Zn10Ti19O48 in C2; HSE06; mean atomic volume: 11.1 A^3/atom
CuMgHfNb7O21 in P1; r2SCAN; mean atomic volume: 11.1 A^3/atom
galena (PbS) in Fm-3m; rev-vdW-DF2; mean atomic volume: 26.6 A^3/atom; vs measured: volume = 26.15 Å³/atom (diffraction)
B4AsP3 in Pmn21; r2SCAN+rVV10; mean atomic volume: 12.1 A^3/atom
tolovkite (IrSbS) in P213; r2SCAN+rVV10; mean atomic volume: 18.5 A^3/atom; vs measured: IrSbS (Pca21): volume = 18.23 Å³/atom (diffraction)
NaLiTlMgSbSe4 in R3m; r2SCAN; mean atomic volume: 25.7 A^3/atom
Mn3VS4 in R-3m; r2SCAN+rVV10; mean atomic volume: 16.7 A^3/atom
Cu4Mo5O17 in P-1; HSE06; mean atomic volume: 12.4 A^3/atom; vs measured: volume = 12.15 Å³/atom (diffraction)
Cs2La2Ti3O10 in I4/mmm; r2SCAN; mean atomic volume: 14.6 A^3/atom
LiYO2 in R-3m; r2SCAN; mean atomic volume: 12.2 A^3/atom; vs measured: LiYO2 (P21/c): volume = 12.87 Å³/atom (diffraction)
LiCu15InB15S32 in P1; B3LYP; mean atomic volume: 15.2 A^3/atom
La2MgSi2 in Immm; r2SCAN; mean atomic volume: 25.2 A^3/atom
Ba4Eu4Zn3PtO15 in P63mc; r2SCAN; mean atomic volume: 14.7 A^3/atom; vs measured: volume = 14.76 Å³/atom (diffraction)
CrHf2N4 in R3m; r2SCAN; mean atomic volume: 11.5 A^3/atom
Ba2MgTeO6 in Fm-3m; r2SCAN; mean atomic volume: 13.5 A^3/atom
CrW2Mo2O15 in P-1; r2SCAN+rVV10; mean atomic volume: 13.0 A^3/atom
RaHfSe3 in Pnma; r2SCAN+rVV10; mean atomic volume: 28.2 A^3/atom
ScTe2 in P-3m1; r2SCAN+rVV10; mean atomic volume: 30.2 A^3/atom
KAgHfTe2S in Pnma; r2SCAN; mean atomic volume: 28.0 A^3/atom
Nb2Ni3Si in R-3m; r2SCAN; mean atomic volume: 12.9 A^3/atom
UB6O12 in R-3; r2SCAN; mean atomic volume: 15.2 A^3/atom
RbTi3TaSi6As2 in Amm2; r2SCAN; mean atomic volume: 17.3 A^3/atom
Hf4Co7Sn4 in P-43m; r2SCAN; mean atomic volume: 15.8 A^3/atom
Pt5AgSn2 in P4/mmm; r2SCAN; mean atomic volume: 16.6 A^3/atom